First-principles data

Ba6ZrO8 (I4/mmm) | DFT-r2SCAN | K_0 85 GPa
SnO2 (Fdd2, No. 43) | r²SCAN+rVV10 | atomic volume 19.8 Å³/atom [measured: SnO2 (P42/mnm): volume 11.91 Å³/atom (diffraction)]
HfSi2 (P6222) | linear response in r²SCAN | total EPC strength 0.44
M-type GdTaO4 (C2/c) | DFT-r2SCAN | mean linear thermal expansion coefficient at room temperature within the full quasi-harmonic approximation (r2SCAN) 8.9 ×10⁻⁶ K⁻¹ | percentage of the positive CTE contribution offset by negative-Grüneisen modes at room temperature (r2SCAN) 0.00 %